Benchmark for ZrNiAl-type YPdAl

### Lattice constant a
| source | value | notes |
|---|---|---|
| DFT (PBEsol) | 7.067 Å | calculated |
| DFT (PBE) | 7.173 Å | calculated |
| r2SCAN meta-GGA | 7.327 Å | calculated |
| lab | 7.22 Å | 300 K, X-ray powder diffraction |

### Lattice constant c
| source | value | notes |
|---|---|---|
| r2SCAN meta-GGA | 3.853 Å | calculated |
| DFT (PBEsol) | 3.828 Å | calculated |
| DFT (PBE) | 4.061 Å | calculated |
| lab | 3.943 Å | 300 K, X-ray powder diffraction |